Simulation summary

## Ge3C(11-20) surface in P3m1, 3.6 Å thick
GGA-PBE results
vacuum work function: 4.28 eV

## Pd3Zn(0001) surface in P63/mmc, 4.5 Å thick
GGA-PBE results
vacuum work function: 4.92 eV

## B27 TiSi(001) surface, 14.9 Å thick
DFT-LDA results
vacuum work function: 4.29 eV

## NiTeSe(11-20) surface in P3m1, 9.3 Å thick
revPBE results
vacuum work function: 4.63 eV

## Nb2WMo2(0001) surface in R-3m, 13.8 Å thick
GGA-PBEsol results
vacuum work function: 3.95 eV

## ScIn3, (111)-oriented slab, thickness ≈ 13 Å, Al substituted for the outermost In
GGA-PBE results
vacuum work function: 4.14 eV

## CdI2-type FeBr2, free-standing 2D crystal, 1L
DFT-LDA results
vacuum work function: 5.13 eV

## IrCoCdSi(110) surface in P4mm, 8.0 Å thick
r²SCAN results
remark: doubtful
vacuum work function: 4.65 eV

## TiSSe, Bi on the Se site (BiSe) in a sheet, sublattice concentration 1/12
optB88-vdW results
remark: doubtful
vacuum work function: 5.22 eV

## silver subfluoride (Ag2F) in P-3m1, (11-20) face, 4.4 Å thick
GGA-PBEsol results
vacuum work function: 4.48 eV

## FeCoPd(100) surface in I4mm, 5.6 Å thick
AM05 results
vacuum work function: 4.29 eV

## B1 NbC(001) surface, 11.2 Å thick
GGA-PBEsol results
vacuum work function: 3.66 eV
observed: NbC (Fm-3m): work function = 3.8 eV

## La3Mg in Pm-3m, (111) surface, 14.5 Å film
GGA-PBEsol results
vacuum work function: 3.17 eV

## CSi4(010) surface in C2/m, 5.2 Å thick
GGA-PBEsol results
vacuum work function: 4.63 eV

## AsGaSe2Te in Cm, free-standing 2D crystal, 1L
DFT-LDA results
remark: doubtful
vacuum work function: 5.51 eV

## Ta2W3Mo(010) surface in Cmm2, 6.8 Å thick
GGA-PBEsol results
vacuum work function: 4.91 eV

## FePtNi(11-20) surface in P3m1, 5.3 Å thick
GGA-PBE results
vacuum work function: 4.69 eV

## Cu2Sb(001) surface in P4/nmm, 6.1 Å thick
DFT-LDA results
vacuum work function: 5.02 eV

## Ta4WC5 in I4/m, (100) surface, 3.5 Å film
GGA-PBE results
vacuum work function: 4.10 eV

## Co2NiSi6(11-20) surface in P-3m1, 3.8 Å thick
r²SCAN results
vacuum work function: 4.78 eV

## Hf2ZrMoC4(010) surface in C2/m, 4.9 Å thick
GGA-PBEsol results
vacuum work function: 3.48 eV

## Cd3SSe2 in Immm, (001) surface, 11.8 Å film
DFT-LDA results
vacuum work function: 5.35 eV

## CaF2-type CoSi2(111) surface, 12.3 Å thick
GGA-PBE results
vacuum work function: 5.03 eV
observed: CoSi2 (Fm-3m): work function = 4.77 eV (photoemission in ultrahigh vacuum)

## B20 MnSi(001) surface in P213, 4.5 Å thick
GGA-PBE results
vacuum work function: 4.43 eV

## rocksalt YAs(001) surface, 8.7 Å thick
GGA-PBE results
remark: doubtful
vacuum work function: 3.71 eV

## AuGaAl in F-43m, (110) surface, 4.3 Å film
GGA-PBE results
vacuum work function: 4.42 eV

## IrCoGeSi in P21, (100) surface, 18.8 Å film
GGA-PBEsol results
vacuum work function: 4.71 eV

## FeNi2 in I4/mmm, (110) surface, 5.3 Å film
GGA-PBE results
vacuum work function: 4.70 eV

## FeCoSeTe in Pmm2, sheet, 3 layers
rev-vdW-DF2 results
remark: doubtful
vacuum work function: 4.03 eV

## hexagonal Pd2Si(10-10) surface, 5.6 Å thick
revPBE results
vacuum work function: 4.45 eV
observed: Pd2Si (P-62m): work function = 5.1 eV

## ScRuGe(10-10) surface in P-62m, 5.9 Å thick
GGA-PBEsol results
vacuum work function: 3.91 eV

## PtAgCuZn, (110)-oriented slab, with a thickness of about 9 Å, orientation given in the ordered crystal's own axes
r²SCAN results
vacuum work function: 4.85 eV